DFT results

## RhCoAu2 (space group C2/m), on the lattice of RhCoPt2
PBE results
DOS near EF (about ±0.2 eV): 1.181 states/eV per atom
⟨vF⟩: 2.923 10⁵ m/s
spin polarisation in the vicinity of the Fermi level: -57.85 %
maximum site-projected spin moment: 1.774 Bohr magnetons

## GaAl3As4 (space group Amm2), -3% uniaxial strain along [100]
r2SCAN+D3(BJ)-ATM results
energy difference ΔE with respect to the unstrained lattice: 8.138 meV per atom
uniaxial tensile stress (negative in compression): -3.890 GPa

## tetragonal GeS4Si (space group I-4, No. 82)
MACE-MPA-0+D3(BJ) (machine-learned potential) results
volume per atom: 22.3 A^3/atom

## trigonal Hf2MoN3 (space group P-3m1, No. 164)
rSCAN results
DOS near EF (about ±0.2 eV): 0.421 states/eV per atom

## L10 FeNi
MS2 results
magnetization M: 1.72 μ_B/atom
observed: Fe0.5Ni0.5 (alloy, Fm-3m): saturation moment per atom = 1.65 μB (magnetisation)

## rhombohedral Li2NbO6Ta (space group R-3, No. 148), at 3 GPa
PBEsol results
hole conductivity effective mass (directional harmonic mean): 1.657 m₀

## KLaTiO4 (space group P4/nmm)
PBEsol results
CBM effective mass: 0.80 m₀

## rhombohedral AlAsAuI (space group R3m, No. 160), (0001) in-plane biaxial strain of +1.6%
PBE results
out-of-plane strain normal to (0001): -1.052 %

## orthorhombic Cd4SeTe3 (space group Pmm2, No. 25), (100) in-plane biaxial strain of -1.5%
PBEsol results
hole conductivity effective mass (directional harmonic mean): 0.152 m₀
energy difference ΔE with respect to the unstrained lattice: 3.481 meV per atom
average in-plane stress (σxx + σyy)/2 (tensile > 0): -1.029 GPa

## CSnZr2 MAX phase, (0001) in-plane biaxial strain of -1.5%
r2SCAN results
DOS near EF (about ±0.2 eV): 0.389 states/eV per atom
energy difference ΔE with respect to the unstrained lattice: 6.271 meV per atom
average in-plane stress (σxx + σyy)/2 (tensile > 0): -3.612 GPa

## monoclinic Na2Sb2Se3Te (space group Pm, No. 6), (001) in-plane biaxial strain of -2%
PBEsol results
lowest optical phonon frequency at Γ (imaginary shown as negative): 41.95 cm^-1

## rock salt lanthanum monotelluride
SevenNet-l3i5 (machine-learned potential) results
bulk modulus B: 53 GPa
observed: bulk modulus = 60.6 GPa

## TeMoO6 (space group P4/mmm)
LAK results
remark: doubtful
DOS near EF (about ±0.2 eV): 0.025 states/eV per atom

## hexagonal Fe3Mn (space group P-6m2, No. 187)
PBE results
DOS near EF (about ±0.2 eV): 1.189 states/eV per atom
⟨vF⟩: 3.239 10⁵ m/s

## tetragonal HfO6Pb2Ti (space group I4/m, No. 87)
SevenNet-l3i5 (machine-learned potential) results
E_form: -2.42 eV/atom

## tetragonal BrI2PbTl (space group P4/mmm, No. 123)
MACE-MPA-0 (machine-learned potential) results
E_form: -0.79 eV/atom

## wurtzite cadmium telluride
Stillinger-Weber (force field) results
Voigt–Reuss–Hill shear modulus: 19.95 GPa
Young's modulus (Voigt–Reuss–Hill average): 51.76 GPa
C11: 70.59 GPa
C12: 30.36 GPa
C13: 26.97 GPa
C33: 73.98 GPa
observed: CdTe (F-43m): shear modulus = 13.9 GPa (polycrystal), Young's modulus = 38.1 GPa (literature aggregate value)

## tetragonal O5TiW (space group I4mm, No. 107)
MACE-MPA-0 (machine-learned potential) results
remark: without LO-TO splitting
highest Γ-point phonon frequency: 919 cm^-1

## monoclinic aluminum trichloride (space group C2/m, No. 12), (001) in-plane biaxial strain of +0.75%
PBE+D3(BJ) results
volume per atom: 22.8 A^3/atom
observed: unstrained AlCl3 (C2/m): volume = 22.09 Å³/atom (diffraction)

## monoclinic Al3Cu2Ru5 (space group P2/m, No. 10), at 10 GPa
PW91 results
volume per atom: 12.8 A^3/atom

## rhombohedral GaN2Y (space group R-3m, No. 166)
PBE results
lowest optical phonon frequency at Γ (imaginary shown as negative): 79.06 cm^-1
⟨ε∞⟩: 9.147
long-wavelength refractive index n∞ averaged over polarisation directions: 3.025

## alpha-boron (space group R-3m, No. 166), shear strain of +1.2% between the [1-100] and [0001] directions
PBEsol results
ε(0): 9.7
observed: unstrained B (β-rhombohedral, R-3m): static permittivity = 10.6

## orthorhombic Mg2S3SeZn2 (space group Amm2, No. 38)
PET-OMat-S+D3(BJ) (machine-learned potential) results
volume per atom: 21.7 A^3/atom

## tetragonal tantalum(V) oxide (space group I4/mmm, No. 139)
LDA results
D_calc: 5.629 g cm⁻³
mean nearest-neighbour (NN) spacing: 1.900 Å
lattice parameter a: 5.222 Å
unit cell dimension c: 9.562 Å
shortest Ta–X distance (X any atom): 1.878 Å
observed: Ta2O5 (phase not stated): density = 8.2 g/cm³ (printed as specific gravity)